PET-OMat-S (machine-learned potential) gives NaCl-type GdN (-1.5% (001) biaxial strain) a total energy per atom referenced to zero strain of 7.172 meV/atom and a ⟨σ∥⟩ (tension positive) of -5.181 GPa. PBE predicts that rhombohedral InAlO3 in R3c (+0.5% (0001) biaxial strain) (remark: doubtful) has a mh* (harmonic average over directions) of 2.898 m_0. PBEsol predicts that Mo4SeTe7 in P3m1 (+1% uniaxial strain along [1-100]) has a calculated direct band gap of 0.591 eV. GFN1-xTB (tight binding) gives monoclinic Co3NiSi8 in C2/m (under uniaxial strain of -1% in the [100] direction) a total energy per atom referenced to zero strain of 0.594 meV/atom and a uniaxial stress (tension positive) of -1.392 GPa. PBE predicts that spinel CdFe2O4 in Fd-3m (remark: not the ground state; doubtful) has a near-Fermi-level density of states (DOS, window half-width ≈ 0.4 eV) of 0.613 states/eV per atom. SevenNet-0 (machine-learned potential) gives tetragonal In4GaAs2P3 in I-4m2 an average volume per atom of 26.4 Å³ per atom. optB88-vdW predicts that hexagonal WReS2Se2 in P-6m2 (external pressure of 2 GPa) has a magnetization M of 0.06 μB per atom. LDA predicts that orthorhombic ordered GaP0.25As0.75 in Amm2 (+1.5% (001) biaxial strain) has an electron effective mass of 0.03 m_0. Measurements on GaP0.25As0.75 (alloy, F-43m) find an electron mass of 0.15 m_e (5.7e+18 carriers per cm³, 300 K, n-type, reflectivity and Faraday rotation). LDA gives hexagonal IrRh2Co9 in P-62m (+0.75% (0001) biaxial strain) a magnetization M of 1.29 μB per atom. PBEsol0 gives hexagonal CaCdAsI in P-6m2 a calculated direct band gap of 0.442 eV. SCAN gives rhombohedral NbCu in R-3m (remark: doubtful: it includes the strain energy of another functional's geometry) a ΔHf of 0.27 eV per atom. rVV10 predicts that rhombohedral PbSiCTe in R3m has a lowest zone-centre optic mode frequency (negative when imaginary) of 52.93 cm^-1. PBEsol+D3(BJ) gives AgIn in P4/mmm a near-Fermi-level density of states (DOS, window half-width ≈ 0.2 eV) of 0.332 states/eV per atom and a ⟨vF⟩ of 12.44 10⁵ m/s. PBEsol+U gives tetragonal CrVO4 in P-42_1m (-2.4% (100) biaxial strain) a calculated energy band gap of 0.44 eV. As measured, unstrained CrVO4 (phase II) has a band gap of 2.6 eV. PBEsol gives cubic AuLiGa in F-43m a ρ of 8.375 g/cm³, a ⟨dNN⟩ of 2.602 angstrom, an a-axis length of 6.009 angstrom and a ⟨d⟩ from the Li site to its 4 NNs of 2.602 angstrom. PBE predicts that cubic perovskite PbTiO3 has an average volume per atom of 12.5 Å³ per atom. Experimentally, PbTiO3 (P4mm) has a volume of 12.62 Å³/atom (298 K, diffraction). SevenNet-l3i5 (machine-learned potential) gives cubic CaSrSn2Se6 in Fm-3m (remark: without LO-TO splitting) a highest phonon wavenumber at q = 0 (without LO–TO splitting) of 223 cm^-1. MACE-MPA-0 (machine-learned potential) gives hexagonal SnO2 in P6_222 an average volume per atom of 23.0 Å³ per atom. As measured, SnO2 (P42/mnm) has a volume of 11.91 Å³/atom (diffraction). MACE-MPA-0 (machine-learned potential) gives rhombohedral CoCu in R-3m an average volume per atom of 11.4 Å³ per atom. r²SCAN+D3(BJ) gives HfZrTi2S8 in P2/m an average volume per atom of 20.8 Å³ per atom. PBEsol predicts that rhombohedral PdSn in R-3m has a near-Fermi-level density of states (DOS, window half-width ≈ 0.2 eV) of 0.552 states/eV per atom, a ⟨vF⟩ of 6.778 10⁵ m/s and a ΔE relative to Pnma of 204.9 meV/atom. vdW-DF-C09 gives CrPC in R-3m (at 3 GPa) a near-Fermi-level density of states (DOS, window half-width ≈ 0.2 eV) of 0.700 states/eV per atom. optB88-vdW predicts that monoclinic NbZr2Te6 in C2/m (remark: doubtful: it includes the strain energy of another functional's geometry) has a ΔHf of -0.69 eV per atom. PBE+D3(BJ) predicts that orthorhombic CdHgPCl in Pmm2 (+2.4% biaxial strain parallel to (010), zero out-of-plane strain) has a lowest zone-centre optic mode frequency (negative when imaginary) of 52.98 cm^-1.